Compound & Symmetry & System & Theory & Remark & Ionization energy [eV] & measured \\
\hline
As2 In3 Sb1(11$\bar{2}$0) surface & P3m1 & 4.4 Å thin film & DFT (PBEsol) & - & 5.01 & - \\
wurtzite BN(11$\bar{2}$0) surface & - & 7.6 Å thin film & DFT (PBEsol) & - & 6.67 & - \\
Te1 Zn1(110) surface & - & 8.7 Å thin film & r2SCAN meta-GGA & - & 5.46 & ionisation energy = 5.76 eV ((110) face) \\
Al3 As2 Sb1(11$\bar{2}$0) surface & P3m1 & 6.2 Å thin film & DFT (PBEsol) & - & 5.15 & - \\
S1 Sb2 Se1 Te1 & - & neutral tellurium vacancy (VTe) (6-fold site) in a sheet, simulation box of 20 atoms & DFT (PBE) & doubtful & 5.37 & - \\
Bi1 Sb1 Se1 Te2 & R3m & free-standing 2D crystal, 1 monolayer & PBE+D3(BJ) & doubtful & 5.08 & - \\
hexagonal diamond Si(11$\bar{2}$0) surface & P6$_3$/mmc & 7.6 Å film with H-terminated surfaces & HSE06 hybrid DFT & - & 5.35 & - \\
YAlN2 & R3m & (11-20) surface, 3.4 Å film & DFT-LDA & - & 3.55 & - \\
t-HfO$_2$(100) surface & - & 8.8 Å thin film & revPBE & - & 4.87 & - \\
Ag2 Ge1 S3(100) surface & Cmc2$_1$ & 11.7 Å thin film & DFT (PBEsol) & - & 5.60 & - \\
As2S3 & - & sheet & HSEsol & - & 6.67 & - \\
marcasite-type OsP$_2$(010) surface & - & 14.7 Å thin film & r2SCAN meta-GGA & - & 5.60 & - \\
Si2 Sn1(11$\bar{2}$0) surface & P3m1 & 4.1 Å film with H-terminated surfaces & DFT (PBE) & - & 4.97 & - \\
Ge1 Sb2 Se2 Te2 & R3m & free-standing 2D crystal, 1 monolayer & rev-vdW-DF2 & doubtful & 5.97 & - \\
Rh2S3 & - & (0001) film, about 8 Å thick, with Ir for the outermost Rh & DFT (PBE) & - & 5.26 & - \\
Al5 As1 N2 P2(11$\bar{2}$0) surface & R3m & 5.4 Å thin film & DFT (PBEsol) & - & 5.19 & - \\